{"compound": "K2P", "space_group": "R-3m", "method": "r2SCAN+rVV10", "mean atomic volume [Å^3/atom]": 30.3}
{"compound": "Bi1 In1 O3", "space_group": "No. 33", "method": "r2SCANh", "mean atomic volume [Å^3/atom]": 14.1, "measured": "volume = 13.99 Å³/atom (diffraction)"}
{"compound": "In1 Pt1 Si2", "space_group": "No. 2", "method": "DFT (r2SCAN)", "mean atomic volume [Å^3/atom]": 18.7}
{"compound": "As2 Ba1 O5 Pt1", "space_group": "No. 62", "method": "DFT (r2SCAN)", "mean atomic volume [Å^3/atom]": 18.1}
{"compound": "Co1 Cu3 Mg2", "space_group": "No. 215", "method": "DFT (r2SCAN)", "mean atomic volume [Å^3/atom]": 13.9}
{"compound": "Cu2 Pd3 Te4", "space_group": "No. 164", "method": "r2SCAN+rVV10", "mean atomic volume [Å^3/atom]": 20.2}
{"compound": "Al2 Mn3 O12 Si3", "space_group": "No. 230", "method": "r2SCAN+U", "mean atomic volume [Å^3/atom]": 9.8, "measured": "volume = 9.83 Å³/atom (293 K, diffraction)"}
{"compound": "B2 Ga1 Pt2", "space_group": "No. 65", "method": "DFT (r2SCAN)", "mean atomic volume [Å^3/atom]": 12.7}
{"compound": "Cr2Os2O11", "space_group": "R-3m", "method": "r2SCAN+U+rVV10", "mean atomic volume [Å^3/atom]": 13.2}
{"compound": "Ge1 O12 Pd1 Pr2 Ru2", "space_group": "No. 149", "method": "r2SCAN+rVV10", "mean atomic volume [Å^3/atom]": 12.9}
{"compound": "Ti3Nb2Sb", "space_group": "C2/m", "method": "DFT (r2SCAN)", "mean atomic volume [Å^3/atom]": 17.9}
{"compound": "Bi2 La1 Pd1", "space_group": "No. 11", "method": "r2SCAN+rVV10", "mean atomic volume [Å^3/atom]": 27.1}
{"compound": "Ca4As6O19", "space_group": "I23", "method": "HSEsol", "mean atomic volume [Å^3/atom]": 11.0}
{"compound": "Ta2Fe3Co", "space_group": "P63/mmc", "method": "DFT (r2SCAN)", "mean atomic volume [Å^3/atom]": 13.3}
{"compound": "Y2PtP2S", "space_group": "P-1", "method": "r2SCAN+rVV10", "mean atomic volume [Å^3/atom]": 19.7}
{"compound": "high-temperature V3O5", "method": "r2SCAN+U", "mean atomic volume [Å^3/atom]": 10.2, "measured": "volume = 10.17 Å³/atom (diffraction)"}